[HSE06] SnTi2Ca2O8 (space group C2/m, No. 12), +3% uniaxial strain along [001], other dimensions held: mean distance to the nearest neighbour = 2.025 Å, shortest distance from Ti to its first shell of neighbours = 1.890 Å, longest distance from Ti to its first shell of neighbours = 2.123 Å
[PBEsol] Co3Mn (space group P6_3/mmc, No. 194), +1% biaxial strain in the (0001) plane: net moment = 0.52 μB/atom; vs measured: unstrained Co0.75Mn0.25 (alloy, Fm-3m): saturation moment per atom 0.5 μB (magnetisation)
[HISS] Ga6InP7 (space group R3, No. 146): calculated band gap = 2.58 eV
[HSE06+D3(BJ)] TaSe2 (space group Fmm2): volume = 20.7 Å³/atom; vs measured: TaSe2 (P63/mmc): volume 21.67 Å³/atom (diffraction)
[r2SCAN] Au2SO3 (space group P2_1/c, No. 14): mean distance from the Au site to its 4 nearest neighbours = 2.537 Å
[SevenNet-0 (machine-learned potential)] Pb7S3SeTe3 (space group R3m, No. 160): bulk modulus = 42 GPa
[r2SCAN] Sr2Si3 (space group Cmcm, No. 63), -2.4% biaxial strain in the (001) plane: longest distance from Si to its first shell of neighbours = 2.418 Å, strain normal to the (001) plane = 1.940 %
[PBEsol] Cu6Ag6RuCo3 (space group Pm, No. 6), +1% uniaxial strain along [100], other dimensions held: calculated band gap = 0.00 eV
[r2SCAN] Mo3TiGe8 (space group Pm, No. 6): lattice constant a = 6.396 Å, lattice constant b = 3.445 Å, lattice constant c = 8.682 Å, density = 7.958 g/cm³, mean distance to the nearest neighbour = 2.599 Å, β of the conventional cell = 90.11 °
[r2SCAN+D3(BJ)] C22H19NOSe (space group P1), at 2 GPa: calculated smallest direct gap = 2.262 eV
[PBEsol] CdCs2GeO4 (space group I-4, No. 82): calculated smallest direct gap = 2.609 eV
[GAM] Ba2OTe (space group P4/nmm), -2% biaxial strain in the (001) plane: onset of strong absorption (10 per μm) = 2.807 eV, reflectance at 589 nm = 21.78 %, refractive index at 589 nm = 2.748, extinction coefficient at 589 nm = 0.065, refractive index at 193 nm = 1.214, extinction coefficient at 193 nm = 1.705
[rVV10] Pd2Ge3 (space group P6_3/mmc, No. 194): density of states within about 0.2 eV of the Fermi level = 0.407 states/eV per atom
[r2SCAN] Ga3Al3Sb2PAs3 (space group Cm), +1.5% uniaxial strain along [100]: hole mass (harmonic mean over directions) = 0.204 m_e, energy relative to the unstrained cell = 1.860 meV/atom, uniaxial stress, positive in tension = 1.669 GPa
[BEEF-vdW] Ga12Ti (space group Im-3, No. 204): volume = 18.3 Å³/atom
[LDA] Al3Cr (space group I4/mmm, No. 139): net moment = 0.00 μB/atom
[CHGNet 0.3.0 (machine-learned potential)] Ta8Nb3 (space group C2/m): volume = 18.4 Å³/atom
[r2SCAN+D3(BJ)-ATM] C20H12As4S4 (space group C2/c, No. 15) (remark: doubtful): mean electron mass = 2.11 m_e
[WC] CdSr2Sb2 (space group Cmc2_1, No. 36): volume = 32.3 Å³/atom
[HSE06] SnCdNaKS4 (space group I-4, No. 82), +1.5% shear strain between [100] and [001]: calculated band gap = 3.10 eV
[PET-MAD-S 1.6 (machine-learned potential)] WHf2C2N (space group Imm2, No. 44): volume = 11.5 Å³/atom
[PBEsol] WO2 (space group Fm-3m, No. 225): elastic constant C44 = 84.07 GPa, Poisson's ratio (Hill average) = 0.434
[r2SCAN+D3(BJ)] epsilon-TeI4, +0.75% uniaxial strain along [001]: lattice constant a = 16.95 Å, lattice constant c = 11.94 Å, density = 4.919 g/cm³, mean distance to the nearest neighbour = 2.870 Å, shortest distance from Te to its first shell of neighbours = 2.774 Å, longest distance from Te to its first shell of neighbours = 2.788 Å; vs measured: unstrained TeI4 (tetragonal, I41/amd): a = 16.12, c = 11.2 Å (X-ray diffraction), density 5.7 g/cm³
[PBEsol] ZnPb2S2Se (space group Cmc2_1, No. 36), -0.5% biaxial strain in the (001) plane: volume = 27.6 Å³/atom